| Crystal | Space group | System | Method | Remark | Result | observed |
|---|---|---|---|---|---|---|
| GaSnO$_3$ | P$\bar{3}$1m | - | DFT (LDA) | - | calculated E$_{gap}$ 1.2 eV | - |
| BiIn3S2Te4 | R3m | on the lattice of BiSc3S2Te4 | HSE06+D3(BJ) | - | density of states N(E) averaged over approximately E$_F$ ± 0.2 eV 0.116 states/eV per atom | - |
| Sn$_2$Pb$_5$Si | P3m1 | - | DFT-PBEsol | - | formation energy from the elements 0.3 eV atom⁻¹ | - |
| SnGeO$_2$ | Pc | - | BEEF-vdW | - | largest normal-mode wavenumber at the simulation cell's Brillouin-zone center 519.0 1/cm; excess enthalpy over a mechanical mixture of Pca21 GeO and Pca21 SnO -7.562 meV/atom | - |
| Li$_2$CuAsS$_4$ | I$\bar{4}$2m | - | SCAN+rVV10 | - | atomic volume 19 Å^3/atom | - |
| CaMn$_2$O$_8$ | P$\bar{3}$m1 | - | rVV10 | without LO-TO splitting | ω$_{max}$(Γ) 960 1/cm | - |
| H$_2$AsPZrO$_6$ | P3 | - | HSE06+D3 | - | atomic volume 13 Å^3/atom | - |
| TiNbWAl | P4mm | at a pressure of 5 GPa | revTPSS | - | atomic volume 16 Å^3/atom | - |
| ScIrCu | Cmcm | - | DFT-r2SCAN | - | atomic volume 16 Å^3/atom | - |
| AgAuCuSbSe4 | P222 | - | DFT-PBEsol | without LO-TO splitting | ω$_{max}$(Γ) 177 1/cm | - |
| Ru$_2$C | Pnnm | - | DFT-HSE06 | - | calculated E$_{gap}$ 0.0 eV | - |
| InVO4 | Cmcm | +1.6% uniaxial strain along [100], other dimensions held | DFT-r2SCAN | without LO-TO splitting | ω$_{max}$(Γ) 941 1/cm | unstrained InVO4 (Cmcm): highest zone-centre phonon 918 cm⁻¹ (Raman) |
| ZnSiSb2 | I-42d | - | DFT-PBEsol | - | calculated direct gap E$_g$,dir 0.573 eV | - |
| LuScN$_2$ | R3m | - | DFT-r2SCAN | - | atomic volume 12 Å^3/atom | - |
| Mg$_3$RuNi$_2$In$_3$ | P$\bar{6}$2m | - | DFT-PBEsol | - | formation energy from the elements 0.0 eV atom⁻¹ | - |
| GaAlAs$_2$ | P2$_1$/m | - | r2SCANh | - | calculated direct gap E$_g$,dir 1.047 eV | - |
| MnCu8 | I4/mmm | on the lattice of MnPt8 | PBEsol+DMFT | - | largest screened d-shell local moment in the paramagnetic phase 3.905 μB; maximum short-time (τ = 0) d-shell moment 3.975 μB | - |
| MnNi2CuN | P4/mmm | - | DFT-r2SCAN | not the ground state | atomic volume 11 Å^3/atom | - |
| Zn$_4$STe$_3$ | Amm2 | - | HISS+SOC | - | calculated E$_{gap}$ 1.5 eV | - |
| Y$_2$SbSe | C2/m | - | DFT-r2SCAN | - | density of states N(E) averaged over approximately E$_F$ ± 0.4 eV 0.373 states/eV per atom; largest normal-mode wavenumber at the simulation cell's Brillouin-zone center 206.3 1/cm | - |
| W$_2$TiMoS$_8$ | P3m1 | - | rVV10 | - | bulk modulus B$_0$ 56 GPa | - |
| Ba$_2$CaPbTe$_4$ | P2/m | - | rSCAN | doubtful: it includes the strain energy of another functional's geometry | formation energy from the elements -1.6 eV atom⁻¹ | - |
| BaSrH$_3$Br | C2/m | - | DFT-PBEsol | - | lowest q = 0 optical phonon frequency ν$_{opt}$ (minus sign if imaginary) 61.85 1/cm; mean high-frequency relative permittivity 4.576; zero-frequency electronic refractive index (directional average) 2.139 | - |
| 2H-YCuO$_2$ | - | +1% biaxial strain in (0001), no Poisson relaxation | MACE-MPA-0 (machine-learned potential) | - | strain energy per atom 2.398 meV/atom; mean in-plane normal stress in the tension-positive convention 2.390 GPa | - |
| Mg$_3$Y$_3$AuSi$_2$ | P$\bar{6}$2m | - | DFT-PBEsol | - | bulk modulus B$_0$ 79 GPa | - |
| SnMg$_3$SeTe$_3$ | Pmm2 | - | DFT-r2SCAN | without LO-TO splitting | ω$_{max}$(Γ) 268 1/cm | - |
| Mg3Au4Zn | P4/mmm | - | rSCAN | - | density of states N(E) averaged over approximately E$_F$ ± 0.2 eV 0.264 states/eV per atom | - |
| rutile ruthenium dioxide | - | +5.4% shear, axes [110] and [001] | HSE12s | - | density of states N(E) averaged over approximately E$_F$ ± 0.2 eV 0.152 states/eV per atom | - |
| NbCdBr4 | C2/m | - | rVV10 | doubtful: it relaxed to a cell whose proportions differ from the given one's by over 8% | atomic volume 29 Å^3/atom | - |
| Zn$_4$InGaO$_7$ | P6$_3$/mmc | under biaxial strain of -1.2% in the (0001) plane | MACE-MPA-0 (machine-learned potential) | - | atomic volume 12 Å^3/atom | - |
| Mg$_2$Co$_3$Ga | R$\bar{3}$m | +2% biaxial strain in (0001), no Poisson relaxation | DFT-HSE06 | - | density of states N(E) averaged over approximately E$_F$ ± 0.2 eV 0.190 states/eV per atom; degree of spin polarisation around E$_F$ 31.31 %; largest single-site spin moment (m$_{max}$) 2.034 μB | - |
| SrZnSeO$_5$ | C2/c | - | DFT (LDA) | - | calculated direct gap E$_g$,dir 0.982 eV | - |